Simulation summary

rVV10 gives C6H12S2 (P-1) a cell volume per atom of 10 A^3/atom.

HSE12 predicts that K2HgSiSe4 (I-42m) (keeping the K2HgGeSe4 lattice) has a calculated band-gap energy of 3.0 eV.

DD-PBE0 gives Ca2MgO3 (P-3m1) a calculated band-gap energy of 6.7 eV.

MS2 predicts that CaZrSeO6 (P312) has a calculated lowest direct band-gap energy E_dir of 2.649 eV.

PBEsol gives ZnZrN2 (I41/amd) an E_f of -1.0 eV per atom.

WC predicts that ZrIr2Co (P4/mmm) (biaxial ε∥ = -3.6%, (100) plane) has a ⟨vF⟩ of 4.051 10⁵ m/s.

PBEsol+DMFT predicts that Ni2TeSe6 (P-31m) has a calculated band-gap energy of 0.0 eV.

HSE06 gives SrLa2SnO6 (R3) (R3 ordering, 67% unlike pairs) (remark: doubtful: a label or description may not fit the structure that was computed) a total energy minus that of the R3 configuration in which 71% of pairs are unlike of -5.386 meV per atom.

PET-OMat-S (machine-learned potential) gives MgCo6GaC2 (Fm-3m) (-1.5% uniaxial strain parallel to [111]) a strain-induced change in total energy of 1.732 meV per atom and a tension-positive uniaxial stress of -3.491 GPa.

PBEsol predicts that La2NiSe4 (Fmmm) has a total magnetic moment per atom of 0.0 μB per atom.

PBEsol gives KSmS2 (R-3m) an E_f of -1.7 eV per atom.

PBEsol+DMFT predicts that C15 HfMo2 has a calculated band-gap energy of 0.0 eV. Experimentally, HfMo2 (Laves) has a band gap of 0 eV (a metal, no gap).

HSE06 gives CoAu2Ni3Si6 (P4mm) a calculated band-gap energy of 0.0 eV.

HSEsol gives EuPtAl2 (Cmcm) a calculated band-gap energy of 0.0 eV.

rev-vdW-DF2 gives ZnN6 (P21/c) a cell volume per atom of 14 A^3/atom.

r²SCAN+D3(BJ) predicts that SiSe2 (P-3m1) (-3% uniaxial strain along [11-20]) has a cell volume per atom of 21 A^3/atom. Measurements on unstrained SiSe2 (Ibam) find a volume of 28.25 Å³/atom (diffraction).